Calculated properties

rhombohedral SnSi4C5 in R3m, no. 160, germanium substitutional on silicon (site 2 of 4), on 1 of 12 sublattice sites
functional: HSE06
computed electronic gap between occupied and empty levels: 1.755 eV

NiPO3 in C2/m, sheet, 2 layers
functional: HSEsol
remark: not the ground state
magnetic moment: 0.40 μB per atom

trigonal ZrSeTe in P-3m1, no. 164, nitrogen substitutional on selenium, on 1 of 8 sublattice sites
functional: PBE+D3(BJ)
density of electronic states g(E) within roughly 0.4 eV on either side of the Fermi level: 0.272 states/eV per atom

rhombohedral alumina in R-3, no. 148, (11-20) face, t_film = 9.6 Å
functional: PBEsol
VBM depth below vacuum: 7.36 eV

monoclinic MgCd3Hg2Zn2Te8 in C2, no. 5
functional: PBE
Cd–neighbour distance averaged over the 4 closest atoms: 2.865 Å
Mg–neighbour distance averaged over the 4 closest atoms: 2.817 Å

WMo3Te8 in Pmm2, neutral Te vacancy (site 3 of 4), 24-atom cell
functional: PBE
computed electronic gap between occupied and empty levels: 0.132 eV

orthorhombic Sn2S3Te in Ima2, no. 46
functional: PBEsol
density of electronic states g(E) within roughly 0.4 eV on either side of the Fermi level: 0.202 states/eV per atom

orthorhombic BaAg2SnS4 in I222, no. 23
functional: r2SCAN
unit-cell parameter a: 6.848 Å
lattice parameter b: 7.238 Å
c-axis lattice parameter: 8.192 Å
mass per unit volume: 4.908 g/cm³
mean nearest-neighbour (NN) spacing: 2.534 Å
shortest nearest-neighbor distance: 2.406 Å
measured: a = 6.885, b = 7.122, c = 8.136 Å (single crystal, single-crystal X-ray diffraction, on the paper's own axes), density = 4.99 g/cm³ (orthorhombic, single crystal, X-ray density)

monoclinic TiPdSi2 in P21/m, no. 11
functional: PBE
remark: doubtful: the average over energy may be far from the value at the Fermi level itself, and can even change the other way
density of electronic states g(E) within roughly 0.4 eV on either side of the Fermi level: 0.412 states/eV per atom

antimony, (0001)-oriented slab, thickness ≈ 15 Å, As substituted for the outermost Sb
functional: PBEsol
workfunction: 4.90 eV

orthorhombic lanthanum tantalate, (010) face, t_film = 22.5 Å
functional: PBE
VBM depth below vacuum: 6.09 eV

tetragonal In2AlSb3 in I-4m2, no. 119, (100) face, t_film = 4.6 Å
functional: PBE
computed energy gap: 1.05 eV

aluminum arsenide, (110) face, t_film = 6.1 Å
functional: HSE06@PBE
conduction band minimum below the vacuum level: 4.82 eV
measured: AlAs (zincblende, F-43m): electron affinity = 3.5 eV (298 K)

monoclinic AlGaBP3 in Pm, no. 6
functional: PBE
volume per atom: 17.5 Å3/atom

akimotoite (magnesium metasilicate) in R-3, no. 148, (0001) face, t_film = 18.3 Å
functional: PBE
conduction band minimum below the vacuum level: 1.05 eV

TaMoSe3Te in P3m1, Sb substituting for Se (site 2 of 3), 3.7% Sb
functional: PBE
remark: doubtful: the cells may differ in a second way, such as a distortion that only some of them made, so their differences needn't come from the stated change
density of electronic states g(E) within roughly 0.4 eV on either side of the Fermi level: 0.364 states/eV per atom